Simulation summary

AlI3 in P21/c; r2SCAN+rVV10; highest Γ-point phonon frequency without LO–TO splitting 408 cm⁻¹; wavenumber of the most intense Raman band in the 120–400 cm⁻¹ region 146 cm⁻¹; scattering efficiency S of the strongest band at Raman shifts from 120 to 400 cm⁻¹ 705.4 10⁻⁹ per cm and steradian; total Raman scattering efficiency in the 120–400 cm⁻¹ range (excluding LO modes) 758.3 10⁻⁹ per cm and steradian; fraction of the full spectrum's integrated Raman intensity due to the strongest line from 120 to 400 cm⁻¹ 34 %
KPaF6 in R-3; r2SCAN; highest Γ-point phonon frequency without LO–TO splitting 590 cm⁻¹; scattering efficiency S of the strongest band at Raman shifts from 120 to 400 cm⁻¹ 31.1 10⁻⁹ per cm and steradian; total Raman scattering efficiency in the 120–400 cm⁻¹ range (excluding LO modes) 59.2 10⁻⁹ per cm and steradian; fraction of the full spectrum's integrated Raman intensity due to the strongest line from 120 to 400 cm⁻¹ 21 %
Li6BaPd2 in P6/mmm; r2SCAN; highest Γ-point phonon frequency without LO–TO splitting 452 cm⁻¹; min. optical phonon freq. 44 cm⁻¹; in-phase vibration frequency of Ba and its periodic replicas 48 cm⁻¹
Na4Ti4SnO12 in P3; r2SCAN; highest Γ-point phonon frequency without LO–TO splitting 881 cm⁻¹; wavenumber of the most intense Raman band in the 120–400 cm⁻¹ region 287 cm⁻¹; scattering efficiency S of the strongest band at Raman shifts from 120 to 400 cm⁻¹ 224.0 10⁻⁹ per cm and steradian; total Raman scattering efficiency in the 120–400 cm⁻¹ range (excluding LO modes) 1176.4 10⁻⁹ per cm and steradian; fraction of the full spectrum's integrated Raman intensity due to the strongest line from 120 to 400 cm⁻¹ 11 %
fergusonite YNbO4 in C2/c; r2SCAN; highest Γ-point phonon frequency without LO–TO splitting 811 cm⁻¹; wavenumber of the most intense Raman band in the 120–400 cm⁻¹ region 325 cm⁻¹; scattering efficiency S of the strongest band at Raman shifts from 120 to 400 cm⁻¹ 264.2 10⁻⁹ per cm and steradian; total Raman scattering efficiency in the 120–400 cm⁻¹ range (excluding LO modes) 749.4 10⁻⁹ per cm and steradian; fraction of the full spectrum's integrated Raman intensity due to the strongest line from 120 to 400 cm⁻¹ 21 % [experiment: highest zone-centre phonon 832 cm⁻¹ (M fergusonite (monoclinic), Raman-active modes only, Raman spectroscopy)]
L12 ScAl3; r2SCAN; highest Γ-point phonon frequency without LO–TO splitting 347 cm⁻¹; min. optical phonon freq. 247 cm⁻¹; root mean square phonon frequency ω_rms 252 cm⁻¹
Rb4CdBr6 in R-3c; r2SCAN+rVV10; highest Γ-point phonon frequency without LO–TO splitting 138 cm⁻¹; wavenumber of the most intense Raman band in the 120–400 cm⁻¹ region 138 cm⁻¹; scattering efficiency S of the strongest band at Raman shifts from 120 to 400 cm⁻¹ 90.8 10⁻⁹ per cm and steradian; total Raman scattering efficiency in the 120–400 cm⁻¹ range (excluding LO modes) 90.8 10⁻⁹ per cm and steradian; fraction of the full spectrum's integrated Raman intensity due to the strongest line from 120 to 400 cm⁻¹ 58 %
Mg2NiH4 in I-42m; r2SCAN; highest Γ-point phonon frequency without LO–TO splitting 1746 cm⁻¹; min. optical phonon freq. 158 cm⁻¹; in-phase vibration frequency of H and its periodic replicas 1195 cm⁻¹
Na3H2 in Pm-3m; r2SCAN; highest Γ-point phonon frequency without LO–TO splitting 659 cm⁻¹; min. optical phonon freq. -585 cm⁻¹
SrCaLaH7 in P3m1; r2SCAN; highest Γ-point phonon frequency without LO–TO splitting 1123 cm⁻¹; position of the strongest IR band 541 cm⁻¹; IR intensity ratio I_max/ΣI 39 %; integrated intensity of the strongest infrared band 9854 km/mol per formula unit; summed intensity of all IR-active modes per unit volume 188.89 km/mol per Å³
SnClF in Pnma; r2SCAN+rVV10; highest Γ-point phonon frequency without LO–TO splitting 359 cm⁻¹; position of the strongest Raman peak 224 cm⁻¹; scattering efficiency S of the strongest band at Raman shifts above 50 cm⁻¹ 629.6 10⁻⁹ per cm and steradian; Raman efficiency summed over all non-longitudinal modes above 50 cm⁻¹ 1419.4 10⁻⁹ per cm and steradian; area of the strongest Raman peak normalized to the total area above 50 cm⁻¹ (LO phonons omitted) 44 %
LaRhIn5 in P4/mmm; r2SCAN; highest Γ-point phonon frequency without LO–TO splitting 179 cm⁻¹; min. optical phonon freq. 64 cm⁻¹; in-phase vibration frequency of La and its periodic replicas 118 cm⁻¹
Mo2CoP3 in P63/mmc; r2SCAN; highest Γ-point phonon frequency without LO–TO splitting 414 cm⁻¹; min. optical phonon freq. 91 cm⁻¹; root mean square phonon frequency ω_rms 284 cm⁻¹
LiYMo2O8 in P-1; r2SCAN; highest Γ-point phonon frequency without LO–TO splitting 979 cm⁻¹; wavenumber of the most intense Raman band in the 120–400 cm⁻¹ region 324 cm⁻¹; scattering efficiency S of the strongest band at Raman shifts from 120 to 400 cm⁻¹ 169.4 10⁻⁹ per cm and steradian; total Raman scattering efficiency in the 120–400 cm⁻¹ range (excluding LO modes) 645.1 10⁻⁹ per cm and steradian; fraction of the full spectrum's integrated Raman intensity due to the strongest line from 120 to 400 cm⁻¹ 13 %
Cs2CN2HCl in Pnma; r2SCAN; highest Γ-point phonon frequency without LO–TO splitting 3396 cm⁻¹; wavenumber of the most intense Raman band in the 120–400 cm⁻¹ region 121 cm⁻¹; scattering efficiency S of the strongest band at Raman shifts from 120 to 400 cm⁻¹ 36.2 10⁻⁹ per cm and steradian; total Raman scattering efficiency in the 120–400 cm⁻¹ range (excluding LO modes) 75.9 10⁻⁹ per cm and steradian; fraction of the full spectrum's integrated Raman intensity due to the strongest line from 120 to 400 cm⁻¹ 6 %
LiLaTi2O6 in R3; r2SCAN; highest Γ-point phonon frequency without LO–TO splitting 827 cm⁻¹; wavenumber of the most intense Raman band in the 120–400 cm⁻¹ region 284 cm⁻¹; scattering efficiency S of the strongest band at Raman shifts from 120 to 400 cm⁻¹ 1128.6 10⁻⁹ per cm and steradian; total Raman scattering efficiency in the 120–400 cm⁻¹ range (excluding LO modes) 4417.2 10⁻⁹ per cm and steradian; fraction of the full spectrum's integrated Raman intensity due to the strongest line from 120 to 400 cm⁻¹ 19 %
Rb2Bi2Al2O7 in P-3m1; r2SCAN; highest Γ-point phonon frequency without LO–TO splitting 953 cm⁻¹; position of the strongest IR band 721 cm⁻¹; IR intensity ratio I_max/ΣI 62 %; integrated intensity of the strongest infrared band 4378 km/mol per formula unit; summed intensity of all IR-active modes per unit volume 29.09 km/mol per Å³
BaHfCl6 in R-3; r2SCAN+rVV10; highest Γ-point phonon frequency without LO–TO splitting 336 cm⁻¹; wavenumber of the most intense Raman band in the 120–400 cm⁻¹ region 174 cm⁻¹; scattering efficiency S of the strongest band at Raman shifts from 120 to 400 cm⁻¹ 160.7 10⁻⁹ per cm and steradian; total Raman scattering efficiency in the 120–400 cm⁻¹ range (excluding LO modes) 318.1 10⁻⁹ per cm and steradian; fraction of the full spectrum's integrated Raman intensity due to the strongest line from 120 to 400 cm⁻¹ 48 %
LaOF in P-43m; r2SCAN; highest Γ-point phonon frequency without LO–TO splitting 521 cm⁻¹; wavenumber of the most intense Raman band in the 120–400 cm⁻¹ region 383 cm⁻¹; scattering efficiency S of the strongest band at Raman shifts from 120 to 400 cm⁻¹ 175.7 10⁻⁹ per cm and steradian; total Raman scattering efficiency in the 120–400 cm⁻¹ range (excluding LO modes) 337.7 10⁻⁹ per cm and steradian; fraction of the full spectrum's integrated Raman intensity due to the strongest line from 120 to 400 cm⁻¹ 50 %
Na2SrS2 in P-3m1; r2SCAN+rVV10; highest Γ-point phonon frequency without LO–TO splitting 238 cm⁻¹; position of the strongest Raman peak 238 cm⁻¹; scattering efficiency S of the strongest band at Raman shifts above 50 cm⁻¹ 43.9 10⁻⁹ per cm and steradian; Raman efficiency summed over all non-longitudinal modes above 50 cm⁻¹ 90.6 10⁻⁹ per cm and steradian; integrated intensity of the strongest Raman mode normalized to the total spectral area 48 %
SrZn(CN2)2 in Cmcm; r2SCAN; highest Γ-point phonon frequency without LO–TO splitting 2247 cm⁻¹
CaBiS2Cl in C2/m; r2SCAN+rVV10; highest Γ-point phonon frequency without LO–TO splitting 309 cm⁻¹; position of the strongest Raman peak 294 cm⁻¹; scattering efficiency S of the strongest band at Raman shifts above 50 cm⁻¹ 768.6 10⁻⁹ per cm and steradian; Raman efficiency summed over all non-longitudinal modes above 50 cm⁻¹ 2573.3 10⁻⁹ per cm and steradian; area of the strongest Raman peak normalized to the total area above 50 cm⁻¹ (LO phonons omitted) 30 %
Sc2Rh5GeB2 in P4/mbm; r2SCAN; highest Γ-point phonon frequency without LO–TO splitting 537 cm⁻¹; min. optical phonon freq. 100 cm⁻¹; in-phase vibration frequency of Sc and its periodic replicas 209 cm⁻¹
Cs2KBiF6 in Fm-3m; r2SCAN+rVV10; highest Γ-point phonon frequency without LO–TO splitting 478 cm⁻¹
CaCu4As2 in R-3m; r2SCAN; highest Γ-point phonon frequency without LO–TO splitting 210 cm⁻¹; min. optical phonon freq. 69 cm⁻¹; in-phase vibration frequency of Ca and its periodic replicas 165 cm⁻¹
LuSc2RhC4 in Immm; r2SCAN; highest Γ-point phonon frequency without LO–TO splitting 1053 cm⁻¹; min. optical phonon freq. 125 cm⁻¹; root mean square phonon frequency ω_rms 448 cm⁻¹
Cs3PtH3 in P4/mmm; r2SCAN+rVV10; highest Γ-point phonon frequency without LO–TO splitting 1957 cm⁻¹; position of the strongest IR band 437 cm⁻¹; IR intensity ratio I_max/ΣI 38 %; integrated intensity of the strongest infrared band 2324 km/mol per formula unit; summed intensity of all IR-active modes per unit volume 32.75 km/mol per Å³
Sc4Rh7Ge6 in Im-3m; r2SCAN; highest Γ-point phonon frequency without LO–TO splitting 276 cm⁻¹; min. optical phonon freq. 74 cm⁻¹; in-phase vibration frequency of Sc and its periodic replicas 186 cm⁻¹
CaMgCdBr6 in P312; r2SCAN+rVV10; highest Γ-point phonon frequency without LO–TO splitting 246 cm⁻¹; wavenumber of the most intense Raman band in the 120–400 cm⁻¹ region 146 cm⁻¹; scattering efficiency S of the strongest band at Raman shifts from 120 to 400 cm⁻¹ 278.9 10⁻⁹ per cm and steradian; total Raman scattering efficiency in the 120–400 cm⁻¹ range (excluding LO modes) 322.9 10⁻⁹ per cm and steradian; contribution of the strongest Raman mode between 120 and 400 cm⁻¹ to the total peak area above 50 cm⁻¹ (without longitudinal optical modes) 78 %
Sc3OsC4 in Immm; r2SCAN; highest Γ-point phonon frequency without LO–TO splitting 1100 cm⁻¹; min. optical phonon freq. 177 cm⁻¹; root mean square phonon frequency ω_rms 480 cm⁻¹
LaNbO4 in I41/amd; r2SCAN; highest Γ-point phonon frequency without LO–TO splitting 876 cm⁻¹; wavenumber of the most intense Raman band in the 700–1400 cm⁻¹ region 876 cm⁻¹; scattering efficiency S of the strongest band at Raman shifts from 700 to 1400 cm⁻¹ 186.9 10⁻⁹ per cm and steradian; total Raman scattering efficiency in the 700–1400 cm⁻¹ range (excluding LO modes) 315.0 10⁻⁹ per cm and steradian; fraction of the full spectrum's integrated Raman intensity due to the strongest line from 700 to 1400 cm⁻¹ 23 % [experiment: LaNbO4 (monoclinic fergusonite, C2/c): highest zone-centre phonon 803.4 cm⁻¹ (powder, 300 K, Raman spectroscopy)]
Lu2RhSn6 in Cmmm; r2SCAN; highest Γ-point phonon frequency without LO–TO splitting 180 cm⁻¹; min. optical phonon freq. 48 cm⁻¹; in-phase vibration frequency of Lu and its periodic replicas 90 cm⁻¹